First-principles data

* fcc copper, +1% uniaxial strain along [110]: optB86b-vdW electronic density of states near the Fermi level (within about 0.2 eV) 0.298 states/eV per atom, Fermi velocity averaged over the Fermi surface 11.04 10⁵ m/s, Drude plasma energy ħω_p averaged over directions 9.037 eV, direction-averaged ρλ 6.693 10⁻¹⁶ Ω m², strain energy per atom 0.539 meV atom⁻¹, longitudinal stress in uniaxial tension (+) or compression (−) 1.407 GPa [lab value: unstrained Cu (Fm-3m): plasma energy = 8.8 eV (Drude fit to optical data)]
* RbBeBr2Cl [Cmc21]: DFT (PBEsol) electron effective mass 0.39 mₑ
* RbAlBr3Cl3 [P1]: hybrid DFT (HSE06) (remark: doubtful: it includes the strain energy of another functional's geometry) E_mix (ref. RbAlBr6 and RbAlCl6, both P1) 6.826 meV atom⁻¹
* Li3SO4F [P-43m]: hybrid DFT (HSE06) calculated E_gap 8.40 eV
* wolframite-type ScTaO4 [P2/c], -3% uniaxial strain along [010], other dimensions held: DFT (PBEsol) εs 23.4
* GaAsSiO [P4/nmm]: DFT (r2SCAN) heat of formation -0.48 eV/atom
* ScInAu2O6 [P2/m]: DFT (PBEsol) Debye characteristic temperature from elastic data 353.0 K
* ordered Ca2Al1.5Ga0.5O5 [C2/m]: DFT (PBEsol) volume 11.6 Å³ per atom